Calculated properties

- rock-salt strontium monoxide: GW (G0W0 from PBE) computed E_gap 4.9 eV [experimental value: band gap 6.1 eV (rocksalt, powder, O K-edge XES and XAS)]
- ordered Ge0.625Si0.375 [R3m, No. 160], uniaxially strained by +2.25% along [0001], zero transverse strain: GFN1-xTB (tight binding) elastic strain energy 4.757 meV per atom, uniaxial stress σ (positive in tension) 2.814 GPa
- rock-salt titanium(III) nitride: DFT-PBEsol K0 302 GPa [experimental value: bulk modulus 292 GPa]
- fluorite-type cobalt disilicide, strained +3% in shear between [001] and [110]: DFT-PBEsol density of states within about 0.2 eV of the Fermi energy 0.355 states/eV per atom, mean Fermi velocity ⟨vF⟩ 7.212 10⁵ m/s
- ZrGeSi4N8 [R3m]: DFT-PBE reciprocal of the direction-averaged inverse hole effective mass 0.710 m₀
- intermetallic Au7In3Sn2Bi3 [P3m1, No. 156]: PET-OMAD-S (machine-learned potential) formation enthalpy -0.1 eV per atom
- orthorhombic platinum monosilicide, +1.5% uniaxial strain parallel to [100]: DFT-PBEsol distance from silicon to the furthest atom in its first coordination sphere 2.873 Å, mean transverse normal strain -0.466 %
- NiCuGe2 (nickel copper germanide) [Pnnm, No. 58]: PET-OMat-S (machine-learned potential) modulus of rigidity (Hill average) 27.80 GPa, modulus of elasticity (Hill average) 77.37 GPa
- ZrV3O8 (zirconium vanadium oxide) [C2/m, No. 12]: r2SCAN+rVV10 density of states within about 0.4 eV of the Fermi energy 0.376 states/eV per atom, spin polarization ratio near the Fermi energy 99.28 %, maximum site-projected spin moment 1.122 μB
- WMo2S6 (tungsten molybdenum sulfide) [Cm, No. 8], +0.75% uniaxial strain parallel to [010]: PBE+D3(BJ) computed direct gap Eg,dir 1.281 eV
- LaYCo4Cd4As4 [Pm, No. 6]: DFT-r2SCAN computed E_gap 0.0 eV
- ordered Cd0.5Zn0.5S0.5Se0.5 [P3m1, No. 156], +3% biaxial strain in (11-20), no Poisson relaxation: DFT (LDA) effective mass of electrons 0.08 m₀
- Pb2SnZr3O9 [P4/mmm]: DFT-PBE (remark: doubtful) reciprocal of the direction-averaged inverse hole effective mass 0.467 m₀
- Ga5AlN6 (gallium aluminum nitride) [P3m1, No. 156]: WC computed E_gap 2.2 eV
- ordered ZnSe0.75Te0.25 [P3m1, No. 156]: DFT-r2SCAN reciprocal of the direction-averaged inverse hole effective mass 0.315 m₀
- Y2RuAlO6 (yttrium ruthenium aluminum oxide) [Fm-3m, No. 225]: DFT-PBE volume 11 A^3/atom
- HfSO5 [Pnma, No. 62]: DFT-PBE (remark: without LO-TO splitting) highest-frequency Γ mode without LO–TO splitting 1219 cm^-1
- ordered Sn0.5GeSi1.5N4 [Pm, No. 6], +2% uniaxial strain parallel to [010]: DFT-PBE distance from tin to the furthest atom in its first coordination sphere 2.026 Å, mean transverse normal strain -0.339 %
- V2AlC MAX phase [P63/mmc]: DFT-PBEsol density of states within about 0.2 eV of the Fermi energy 0.571 states/eV per atom
- ordered Sc0.75Al0.25N [C2/m, No. 12]: PET-OMat-S+D3(BJ) (machine-learned potential) volume 11 A^3/atom
- titanium orthosilicate (TiSiO4) [Cmmm, No. 65]: SevenNet-l3i5+D3(BJ) (machine-learned potential) formation enthalpy -2.8 eV per atom
- intermetallic PdAuAl4 [R-3m, No. 166], at 10 GPa: DFT-PBEsol density of states within about 0.2 eV of the Fermi energy 0.329 states/eV per atom
- Cs4ClBr3 [Cmmm]: DFT-PBE formation enthalpy -1.9 eV per atom
- PdCoSi (palladium cobalt silicide) [Pm, No. 6]: SevenNet-0 (machine-learned potential) (remark: without LO-TO splitting) highest-frequency Γ mode without LO–TO splitting 394 cm^-1
- Zn3S2Te [P3m1, No. 156]: DFT (LDA) lowest optical-branch frequency at the BZ center (negative for an imaginary mode) 44.31 cm^-1
- Ge2Si3C3Sn2 [R3m], +2.4% biaxial strain in the (0001) plane: DFT-PBE computed E_gap 0.0 eV
- Sc5AlN6 (scandium aluminum nitride) [P2/m, No. 10]: DFT-PBEsol (remark: doubtful: the gap is so narrow that the bands may be crossed or inverted) computed direct gap Eg,dir 0.028 eV
- CuGaSiO4 [Cc]: DFT-PBE cell parameter a 6.047 Å, length of lattice vector b 10.73 Å, unit cell dimension c 5.754 Å, crystallographic density Dx 4.524 g/cm^3, mean distance to the closest neighbouring atom 1.709 Å, lattice angle β of the conventional cell 117.6 deg
- HfZr2O6 (hafnium zirconium oxide) [C2, No. 5]: DFT-PBE formation enthalpy -3.2 eV per atom
- intermetallic TaMo [R-3m, No. 166]: DFT-PBEsol volume 17 A^3/atom
- tin(II) oxide (SnO) [Pmn21, No. 31], strained +2.25% in shear between [001] and [100]: PBE+D3(BJ) (remark: without LO-TO splitting) highest-frequency Γ mode without LO–TO splitting 463 cm^-1
- cubic antiperovskite Ca3SnO, +2.25% uniaxial strain parallel to [001]: DFT (LDA) (remark: without LO-TO splitting) highest-frequency Γ mode without LO–TO splitting 334 cm^-1